DFT results

Q: What does optB88-vdW give for tetragonal intermetallic ScRhPt2 in #123 (remark: without LO-TO splitting)?
A: The highest Γ-point phonon frequency is 229 cm-1.

Task: estimate the DFT (PBEsol) result for rhombohedral LaLuS2 (lanthanum lutetium sulfide) in #160 (remark: without LO-TO splitting).
Answer: highest Γ-point phonon frequency 306 cm-1

Q: What does DFT (PBEsol) give for hexagonal CdZnSe2 (cadmium zinc selenide) in #186 (remark: without LO-TO splitting)?
A: The highest Γ-point phonon frequency is 231 cm-1.

Task: estimate the DFT (PBEsol) result for rhombohedral Mg2CdZn2Se5 (magnesium cadmium zinc selenide) in #160 (remark: without LO-TO splitting).
Answer: highest Γ-point phonon frequency 317 cm-1

Q: What does r2SCAN meta-GGA give for In3Ga2P4Sb in R3m (+1.6% biaxial strain in the (0001) plane, other dimensions held) (remark: without LO-TO splitting)?
A: The highest Γ-point phonon frequency is 350 cm-1.

Q: What does r2SCAN meta-GGA give for tetragonal Mg2PbGeBi4 in #82 (remark: without LO-TO splitting)?
A: The highest Γ-point phonon frequency is 244 cm-1.

Q: What does DFT (PBEsol) give for Sr2ScO3Cl in P4/nmm (+3% uniaxial strain along [110], other dimensions held) (remark: without LO-TO splitting)?
A: The highest Γ-point phonon frequency is 649 cm-1.

Q: What does HSEsol give for orthorhombic intermetallic ZrPtPdZn in #44 (using the ZrPtNiZn cell parameters) (remark: without LO-TO splitting)?
A: The highest Γ-point phonon frequency is 223 cm-1.

Q: What does DFT (PBEsol) give for 33R-SiC ((11-20) biaxial strain, ε = +0.5%) (remark: without LO-TO splitting)?
A: The highest Γ-point phonon frequency is 933 cm-1.
Measurements on unstrained SiC (3-layer polytype, F-43m) find a highest zone-centre phonon of 795 cm⁻¹ (Raman).

Task: estimate the SevenNet-0 (machine-learned potential) result for MnP-type PtGe in #62 ((100) biaxial strain, ε = +0.75%) (remark: without LO-TO splitting).
Answer: highest Γ-point phonon frequency 194 cm-1

Q: What does SevenNet-l3i5+D3(BJ) (machine-learned potential) give for rhombohedral Cd3Hg2S5 (cadmium mercury sulfide) in #160 (-1% axial strain in the [0001] direction) (remark: without LO-TO splitting)?
A: The highest Γ-point phonon frequency is 290 cm-1.

Q: What does r2SCAN meta-GGA give for InGaAl3P5 in R3m (remark: without LO-TO splitting)?
A: The highest Γ-point phonon frequency is 470 cm-1.

Q: What does SevenNet-l3i5 (machine-learned potential) give for monoclinic MgZnPbSnTe4 in #10 (remark: without LO-TO splitting)?
A: The highest Γ-point phonon frequency is 168 cm-1.

Task: estimate the r2SCAN meta-GGA result for trigonal Sn2GeSi9 in #156 (-1.2% axial strain in the [0001] direction) (remark: without LO-TO splitting).
Answer: highest Γ-point phonon frequency 488 cm-1

Task: estimate the DFT (PBEsol) result for In3Ga2As2Sb3 in R3m (remark: without LO-TO splitting).
Answer: highest Γ-point phonon frequency 240 cm-1

Q: What does PET-MAD-S 1.6+D3(BJ) (machine-learned potential) give for monoclinic SrOBr in #12 (remark: without LO-TO splitting)?
A: The highest Γ-point phonon frequency is 882 cm-1.